Simulation summary

We ran PET-OMat-S (machine-learned potential) on Ge6Se5Te (C2/m, No. 12) (under 8 GPa) and found that its volume is 20.9 Å³ per atom. We ran r2SCAN on Ti2CuAl2 (I4mm) (-1% biaxial strain in the (001) plane) and found that its density of states within about 0.2 eV of the Fermi level is 0.619 states/eV per atom, its energy relative to the unstrained cell is 1.821 meV/atom and its mean in-plane stress, positive in tension is -1.647 GPa. We ran r2SCAN on Mo3IrN (Pm-3m, No. 221) and found that its Poisson's ratio (Hill average) is 0.276, its longitudinal speed of sound in a polycrystal is 6.663 km/s, its transverse speed of sound in a polycrystal is 3.706 km/s and its elastic Debye temperature is 516.2 K. When C16Co2F24Se8 (P-1, No. 2) (constrained to the C16Co2F24S8 lattice) is calculated with LDA, the largest spin moment on one atom is 0.001 μB. We ran HSE06 on Ta5Au3 (P4/mmm, No. 123) and found that its density of states within about 0.2 eV of the Fermi level is 0.492 states/eV per atom. When zirconium trisulfide (Cmcm, No. 63) is calculated with r2SCAN+D3(BJ), the electron effective mass is 0.77 electron masses. When silicon diselenide (P21/c, No. 14) is calculated with r2SCAN, the volume is 26.7 Å³ per atom. Measurements on SiSe2 (Ibam) find a volume of 28.25 Å³/atom (diffraction). When ScRh4Al3 (Pmmm) is calculated with WC (remark: doubtful: it includes the strain energy of another functional's geometry), the formation energy is -1.07 eV per atom. When Pd6NiAu (P4/mmm, No. 123) (spin-restricted) is calculated with r2SCAN, the lattice constant a is 3.907 Å, the lattice constant c is 7.739 Å, the density is 12.57 g/cm³ and the mean distance to the nearest neighbour is 2.702 Å. We ran TM on In4BAs4Sb (R3m, No. 160) and found that its density of states within about 0.2 eV of the Fermi level is 0.074 states/eV per atom. When Ni3Ga (I4/mmm, No. 139) is calculated with MS1, the volume is 10.9 Å³ per atom. When CeZnIn (P63/mmc, No. 194) ((11-20) biaxial strain, ε = +2.25%) is calculated with PBEsol+SOC, the calculated band gap is 0.00 eV. We ran SevenNet-0 (machine-learned potential) on RbCrSe2 (C2/c) and found that its bulk modulus is 11 GPa. When Zn3SeTe2 (C222, No. 21) ((001) biaxial strain, ε = +0.75%) is calculated with GLLB-SC, the hole mass (harmonic mean over directions) is 0.283 m_e. We ran PBEsol on ZrPd2NiSi4 (Pm, No. 6) ((100) biaxial strain, ε = +2.25%) and found that its density of states within about 0.2 eV of the Fermi level is 0.385 states/eV per atom, its energy relative to the unstrained cell is 8.414 meV/atom and its mean in-plane stress, positive in tension is 4.229 GPa. We ran mBEEF on ordered Ta0.4Nb0.6 (I4/mmm, No. 139) and found that its formation energy is 0.00 eV per atom.